Simulation summary

Compound; Symmetry; Case; measured; Functional; Remark; Result
A15 V3Au; -; -0.8% (110) biaxial strain; -; PBEsol; without LO-TO splitting; top zone-centre optical mode 247 cm-1
lithia (Li2O); No. 136; -1.2% (110) biaxial strain; unstrained Li2O (Fm-3m): volume 8.22 Å³/atom (diffraction); r2SCAN+D3(BJ)-ATM; -; volume per atom 9.0 Å^3/atom